SnCa₃Sr₃S₈ in R3̄m, no. 166, +1.5% strain applied along the [112̄0] axis by DFT-r2SCAN → volume 27 Å³/atom
IrCoLaGe₂ in I4̄m2, no. 119 by N12 → volume 17 Å³/atom
Mg2STe in P3m1 by CHGNet 0.3.0 (machine-learned potential) → volume 28 Å³/atom
tantala in Pmmn, no. 59, +1.6% equibiaxial strain in (100) by DFT-r2SCAN → volume 14 Å³/atom; vs experiment: unstrained Ta2O5 (Pmmm): volume = 12.73 Å³/atom (diffraction)
ScAl2BN4 in Pm by SCAN+rVV10 → volume 10 Å³/atom
Al₉Nb₂Ti in Fmmm, no. 69, external pressure of 2.5 GPa by optPBE-vdW → volume 16 Å³/atom
ZnRb₂GeTe₄ in I4̄2m, no. 121 by DFT-PBEsol → volume 33 Å³/atom
A15 Cr₃Ge, -3% equibiaxial strain in (001) by MS2 → volume 11 Å³/atom
AlCuNi in Imma, no. 74 by DFT-HSE06 → volume 13 Å³/atom
V2ZnCu in P4mm by AM05 → volume 13 Å³/atom
ordered PtSi₀.₅Ge₁.₅ in P3m1, no. 156 by r2SCAN+rVV10 → volume 21 Å³/atom
AgYCs₂Br₆ in Fm3̄m, no. 225 by DFT-HSE06 → volume 36 Å³/atom
MgPSe in Pmn21 by DFT-r2SCAN → volume 21 Å³/atom
Pd₂ZrCeSb₂ in P3̄m1, no. 164 by DFT (LDA) (remark: not the ground state) → volume 21 Å³/atom
Pt₅ScSi in P4/mmm, no. 123 by PET-MAD-S 1.6 (machine-learned potential) → volume 16 Å³/atom
K2NiF4-type rubidium tetrafluorozincate by AM05 → volume 17 Å³/atom
W2Rh2CuAl3 in P4mm by DFT-r2SCAN → volume 14 Å³/atom
ReTaHf₂S₄Se₄ in C2/m, no. 12 by rVV10 → volume 22 Å³/atom
Ba2ZnO3 in Immm by rigid-ion Morse (force field) → volume 17 Å³/atom; vs experiment: Ba2ZnO3 (C2/c): volume = 17.36 Å³/atom (diffraction)
carbon dioxide phase I by HSE06+D3 (remark: doubtful: two programs disagree under rVV10) → volume 15 Å³/atom; vs experiment: volume = 14.82 Å³/atom (150 K, diffraction)
vacancy-ordered double perovskite cesium chloroplatinate, external pressure of 3 GPa by PET-OMat-S (machine-learned potential) → volume 27 Å³/atom; vs experiment: Cs2PtCl6 (Fm-3m) at ambient pressure: volume = 29.41 Å³/atom (diffraction)
CuLa₂O₂ in I4/mmm, no. 139 by DFT-HSE06 → volume 22 Å³/atom
Sn₂CN₄ in Aea2, no. 41 by DFT-PBEsol → volume 19 Å³/atom
moganite (silica) by r2SCAN+D3(BJ)-ATM → volume 12 Å³/atom; vs experiment: volume = 12.67 Å³/atom (298 K, diffraction)
NiHf₃N in Cmcm, no. 63 by DFT-r2SCAN → volume 15 Å³/atom
GaCu₂Ti in P6₃/mmc, no. 194 by rev-vdW-DF2 → volume 14 Å³/atom
vanadium dioxide in P6₃mc, no. 186 by HSE06+D3(BJ) → volume 11 Å³/atom; vs experiment: VO2 (P21/c): volume = 9.84 Å³/atom (diffraction)
Li₂CsSb in Pmmn, no. 59 by PET-OMat-S (machine-learned potential) → volume 32 Å³/atom
Zr₄YO₉ in P1, no. 1, external pressure of 7.5 GPa by DFT-PBEsol → volume 12 Å³/atom
NiPd₂Co in P4/mmm, no. 123 by MS0 (remark: doubtful: the cell isn't fully relaxed) → volume 13 Å³/atom
TaAu3 in Pmmn by MACE-MPA-0 (machine-learned potential) → volume 17 Å³/atom
Al₃Zn₃SbAs₂Se₃ in Cm, no. 8 by r2SCAN+D3(BJ)-ATM → volume 24 Å³/atom